Calculated properties

formula & space group & system & method & remark & result & experimental value \\
\hline
NaCl & R3m, no. 160 & -3% (11-20) biaxial strain & DFT (PBEsol) & - & volume 28.8 Å3/atom & unstrained NaCl (Fm-3m): volume 22.19 Å³/atom (diffraction) \\
C10H2I2O2S2 & P21/c, no. 14 & at 3 GPa & r2SCAN+D3(BJ) & - & min. optical phonon freq. at Γ (imag. as negative) 13.81 cm^-1 & - \\
Pb3SnCd2Te6 & P-3m1, no. 164 & - & vdW-DF2 & - & DOS within ~0.4 eV of EF 0.147 states/eV per atom & - \\
ordered Hg0.75Zn0.25S0.5Se0.5 & P3m1, no. 156 & under uniaxial strain of +1% in the [1-100] direction, other dimensions fixed & DFT (r2SCAN) & - & calculated band gap 0.00 eV & - \\
SnF4 & C2/c, no. 15 & - & PBEsol+D3(BJ) & - & calculated direct band gap 2.677 eV & - \\
Cd3GeS3Te & Amm2, no. 38 & in the Cd3SnS3Te lattice & DFT (r2SCAN) & - & ⟨dNN⟩ 2.648 angstrom; mean distance d_avg of the 6 nearest atoms from the Ge site 2.901 angstrom & - \\
HfFe4Pt & F-43m, no. 216 & ↑↑↓↓ spin order & BEEF-vdW & - & DOS within ~0.2 eV of EF 1.518 states/eV per atom; largest single-site spin moment (m_max) 1.821 Bohr magnetons; energy relative to the FM-initialized state 245.1 meV per Fe atom & - \\
GdPtPO & P4/nmm, no. 129 & - & PBEsol+SOC & - & net magnetization 1.72 μB/atom & - \\
C22H24S2 & P-1 & at 3 GPa & GW (G0W0@r2SCAN) & - & calculated direct band gap 4.133 eV & - \\
ZrNiGe & Pnma, no. 62 & [100] axis strained uniaxially by +2% & DFT (r2SCAN) & - & DOS within ~0.4 eV of EF 0.421 states/eV per atom; strain energy per atom 3.943 meV/atom; uniaxial stress (tension positive) 4.095 GPa & - \\
Zr5Ti3Co2Ag6 & I4mm & at 5 GPa & EAM (force field) & - & volume 17.6 Å3/atom & - \\
TiSiC2 & P-4m2, no. 115 & - & hybrid DFT (HSE06) & - & min. optical phonon freq. at Γ (imag. as negative) 277.3 cm^-1 & - \\
VCrO2 & R-3m, no. 166 & in the VMoO2 lattice & DFT (r2SCAN) & - & net magnetization 1.25 μB/atom & - \\
LaPt5 & P6/mmm, no. 191 & - & DFT (PBEsol) & - & DOS within ~0.2 eV of EF 0.717 states/eV per atom & - \\
C15 HfCo2 & - & - & DFT (LDA) & - & net magnetization 0.00 μB/atom & - \\
Sr2CaGa2As4 & C2/m, no. 12 & - & DFT (r2SCAN) & - & mean distance d_avg of the 4 nearest atoms from the Ga site 2.540 angstrom & - \\
Ag6ZnGa & P-6m2, no. 187 & - & DFT (r2SCAN) & - & volume 16.7 Å3/atom & - \\
hematite (Fe2O3) & - & at 5 GPa & r2SCAN+rVV10 & doubtful: the run may have ended in a false, metastable or unconverged electronic or spin state & net magnetization 1.20 μB/atom & Fe2O3 (α (hematite), R-3c) at ambient pressure: saturation moment per atom 0.002 μB (in a saturating field, along perpendicular to [111], weak ferromagnetic moment of canted antiferromagnet) \\
Cd5Hg3S8 & P3m1 & -0.8% biaxial strain in the (11-20) plane & hybrid DFT (HSE06) & - & calculated direct band gap 1.239 eV & - \\
normal spinel MgAl2O4 & - & - & DFT (r2SCAN) & - & volume 9.4 Å3/atom & volume 9.42 Å³/atom (diffraction) \\
Pt7Pd2 & P-62m & - & DFT (LDA) & - & DOS within ~0.2 eV of EF 1.877 states/eV per atom & - \\
Ir5Ru7 & P3m1, no. 156 & - & AM05 & - & calculated band gap 0.00 eV & - \\
TaCoNiPt & F-43m, no. 216 & - & PET-OMat-S (machine-learned potential) & - & volume 13.5 Å3/atom & - \\
Mg3Zn3S2Se4 & Cm, no. 8 & - & HSEsol & - & calculated direct band gap 2.901 eV & - \\